Computed values

Compound; Space group; System; Theory; Remark; Mean atomic volume [Å3/atom]; expt.
1T-MnSe2; P-3m1; +2.25% biaxial strain in the (0001) plane; vdW-DF-cx; -; 20.1; unstrained MnSe2 (Pa-3): volume = 22.02 Å³/atom (diffraction)
MgY2GeO6; R-3; -; r2SCAN+rVV10; -; 10.8; -
La2CdO2; I4/mmm; -; DFT-r2SCAN; -; 22.9; -
ordered W0.5Mo0.5S2; P-6m2; -; GFN1-xTB (tight binding); doubtful: it relaxed to a cell whose proportions differ from the given one's by over 8%; 17.3; -